compound; symmetry; system; functional; remark; result; experiment
Na2Hf2O5; C2/m; -0.75% uniaxial strain along [100]; DD-PBE0; -; computed minimum vertical band gap 6.600 eV; -
Ta₂ScLuO₈; C2; -; WC; -; computed minimum vertical band gap 3.872 eV; -
Ba2TeI2; R-3m; -; hybrid DFT (HSE06); -; computed minimum vertical band gap 3.736 eV; -
WSTe; R3m; -; HSE06+D3(BJ); -; computed minimum vertical band gap 2.021 eV; -
MgLaCuP2; P3m1; -2.4% biaxial strain in the (11-20) plane; r²SCANh+SOC; -; "computed minimum vertical band gap 1.874 eV; strain energy 12.91 meV atom⁻¹; mean in-plane stress σ_∥ (positive = tensile) -4.320 GPa"; -
SnGeO₄; Cmmm; -; B1WC; -; computed minimum vertical band gap 2.611 eV; -
SrClBr; P4/nmm; -; hybrid DFT (HSE06); -; computed minimum vertical band gap 5.719 eV; -
NaCl-type MgTe; -; +1.5% (001) biaxial strain, out-of-plane dimension fixed; TASK; -; computed minimum vertical band gap 4.157 eV; unstrained MgTe (F-43m): band gap = 3.5 eV (quoted in the Experimental column of Table 1)
GaAlCuS₃Br; Cm; -; hybrid DFT (HSE06); -; computed minimum vertical band gap 2.502 eV; -
SrBaPH; P6₃mc; -; DFT (LDA); -; computed minimum vertical band gap 1.819 eV; -
SiO2; C2221; -; r²SCAN+rVV10; -; computed minimum vertical band gap 6.189 eV; SiO2 (P42/mnm): optical gap = 8.75 eV (single crystal, 290 K, optical absorption threshold)
Cd₃Mg₂S₃Se₂; R3m; biaxially strained by -3% in the (0001) plane; OFR2; -; computed minimum vertical band gap 0.974 eV; -
PtO₂F₂; P-1; -; LDA+U; -; computed minimum vertical band gap 1.158 eV; -
RuYNaH₆; F-43m; -; evGW0@r²SCAN; -; computed minimum vertical band gap 4.148 eV; -
Ti₂LaKO₆; C2/m; under uniaxial strain of +1% in the [010] direction; CAM-B3LYP+SOC; -; computed minimum vertical band gap 8.259 eV; -
AlBN₂; P3m1; biaxially strained by +1% in the (0001) plane; DFT (PBEsol); -; computed minimum vertical band gap 4.881 eV; -
In₇PAs₆; R3m; -; HISS; -; computed minimum vertical band gap 0.785 eV; -
AlB₅N₆; P3m1; biaxially strained by +0.75% in the (0001) plane; DD-RSH-CAM; -; computed minimum vertical band gap 7.370 eV; -
Cd8S3Se5; R3m; -; WC; -; computed minimum vertical band gap 0.579 eV; -
GaIn₃P₃Sb; R3m; under uniaxial strain of +3% in the [1-100] direction, other dimensions fixed; hybrid DFT (HSE06); -; "computed minimum vertical band gap 0.494 eV; strain energy 8.577 meV atom⁻¹; stress along the uniaxial loading direction (positive for tension) 3.393 GPa"; -
CsIrSe2; P63/mmc; -; hybrid DFT (HSE06); -; "computed minimum vertical band gap 2.073 eV; hole eff. mass (directional harmonic avg.) 0.741 m_0; arithmetic mean of the Voigt and Reuss shear moduli 35.41 GPa; Young's modulus (Voigt–Reuss–Hill average) 89.31 GPa; C11 138.1 GPa; C12 48.26 GPa"; -
SnPb₂CaTe₄; P4/mmm; constrained to the SrPb₂SnTe₄ lattice; evGW0@PBEsol; -; computed minimum vertical band gap 0.866 eV; -
Be2Sn2P3Sb; C2; -; TPSSh; -; computed minimum vertical band gap 1.057 eV; -
Na3As; P63/mmc; -; GW (G0W0 from PBE); -; computed minimum vertical band gap 0.682 eV; -
TiSiC₂; P6₃mc; biaxially strained by -4.5% in the (10-10) plane; DD-r²SCANH; -; computed minimum vertical band gap 1.528 eV; -
Se5S3; P1; at 2 GPa; r²SCAN+D3(BJ); -; computed minimum vertical band gap 1.540 eV; -
AlGa₃Zn₂O₈; R-3m; -; rSCAN; -; computed minimum vertical band gap 3.632 eV; -
CaSrBa₂O₄; P2/m; -; WC; -; computed minimum vertical band gap 2.276 eV; -
Al5N2P3; R3m; -; hybrid DFT (HSE06); -; computed minimum vertical band gap 0.590 eV; -
Al₅P₃BiSb; R3m; shear strain of +5.4% between the [1-100] and [0001] directions; HISS; doubtful; computed minimum vertical band gap 0.898 eV; -
Al₄CdAs₄S; R3m; biaxially strained by +1% in the (10-10) plane; hybrid DFT (HSE06); -; computed minimum vertical band gap 2.245 eV; -
Sn3Ge5; P-4m2; -1.5% biaxial strain in the (110) plane; MVS; -; computed minimum vertical band gap 0.624 eV; -